SOGGA gives EuLaMg2 (Fm-3m) a net magnetization of 1.85 Bohr magnetons per atom.

GAM predicts that Ag2Hg5V (I4/mmm) has a net magnetization of 0.41 Bohr magnetons per atom.

HSE12s gives VIn2AlO6 (R3) a net magnetization of 0.20 Bohr magnetons per atom.

HSE06 gives KVSe2O8 (C2/m) (on the lattice of KVS2O8) a net magnetization of 0.17 Bohr magnetons per atom.

HSEsol predicts that B2Ba2CoO6 (R-3m) ((0001) in-plane biaxial strain of +1.2%) has a net magnetization of 0.27 Bohr magnetons per atom.

r2SCAN gives Fe6Pt5Ni (Immm) (+2% biaxial strain in the (100) plane) a net magnetization of 1.78 Bohr magnetons per atom.

HISS predicts that Ba2Fe3O9Sr (P-3m1) (under +0.75% shear between [11-20] and [1-100]) has a net magnetization of 0.80 Bohr magnetons per atom.

PBEsol gives AgCo4Ru5 (P4/mmm) (+2% [100] uniaxial strain) (remark: doubtful) a net magnetization of 0.41 Bohr magnetons per atom.

PBEsol gives CoAgAu5 (R3m) (spins alternating (0001) planes) a net magnetization of 0.00 Bohr magnetons per atom.

r2SCAN gives Co7Mo3NbW2 (R3m) ((0001) in-plane biaxial strain of -2.4%) a net magnetization of 0.75 Bohr magnetons per atom.

TM gives D019 Co3Mo a net magnetization of 0.26 Bohr magnetons per atom.

HSE06 predicts that PbMn2F6 (P-31m) (on the lattice of PbCo2F6) has a net magnetization of 1.11 Bohr magnetons per atom.

MS-B86bl predicts that INU (P4/nmm) has a net magnetization of 0.67 Bohr magnetons per atom.

PBEsol gives Pt3Ni3Cd2 (Pmmm) (spins ferromagnetic) a net magnetization of 0.23 Bohr magnetons per atom.

r2SCAN gives Co2Ni3Pt3Al4 (Pm) (at 15 GPa) a net magnetization of 0.29 Bohr magnetons per atom.

LDA gives AlGaIr2Mn2Ti2 (P-4m2) (fixed Ti2Mn2Co2GaAl cell) a net magnetization of 0.21 Bohr magnetons per atom.

PBEsol predicts that Ge3PdRu5 (Amm2) (fixed PdPt5Ge3 cell) has a net magnetization of 0.09 Bohr magnetons per atom.

PBEsol gives AgCrPd2 (P4/mmm) (at 8 gigapascals) a net magnetization of 0.83 Bohr magnetons per atom.

PBEsol gives Ni8Zn (I4/mmm) (+2% strain along [110], no Poisson relaxation) a net magnetization of 0.41 Bohr magnetons per atom.

r2SCAN predicts that Co2Pt5Zr (I4/mmm) has a net magnetization of 0.63 Bohr magnetons per atom.

r2SCAN gives Ta3Co7FeAl (P3m1) a net magnetization of 1.14 Bohr magnetons per atom.

r2SCAN gives CrRaS2 (P4/nmm) ((001) in-plane biaxial strain of +3%) a net magnetization of 1.00 Bohr magnetons per atom.

r2SCAN0 gives Tl2MnF4 (I4/mmm) (on the lattice of Cs2MnF4) a net magnetization of 0.71 Bohr magnetons per atom.

r2SCAN predicts that MnGe (P213) has a net magnetization of 1.11 Bohr magnetons per atom. Measurements on it find a saturation moment per atom of 1 μB (cubic B20 (FeSi type), ceramic, high-field magnetisation).

HSE12s predicts that FeGaO4 (I4_1md) has a net magnetization of 0.00 Bohr magnetons per atom.

SCAN predicts that Cs2KVF6 (Fm-3m) has a net magnetization of 0.20 Bohr magnetons per atom.

PBEsol predicts that AsC2Fe4Se (P-6m2) has a net magnetization of 0.44 Bohr magnetons per atom.

rVV10 gives Cu7W (Fm-3m) (fixed WCo7 cell) a net magnetization of 0.00 Bohr magnetons per atom.

r2SCAN gives CuGaMnS3 (P1) (+−+− spin arrangement) a net magnetization of 0.00 Bohr magnetons per atom.

B1WC gives CdVF6 (Fm-3m) (spins alternating (111) planes) a net magnetization of 0.00 Bohr magnetons per atom.

vdW-DF2 gives Ca2LuO6Ru (P4/mmm) a net magnetization of 0.25 Bohr magnetons per atom.

PBEsol predicts that hexagonal Co3N ((10-10) in-plane biaxial strain of -1.6%) has a net magnetization of 0.60 Bohr magnetons per atom.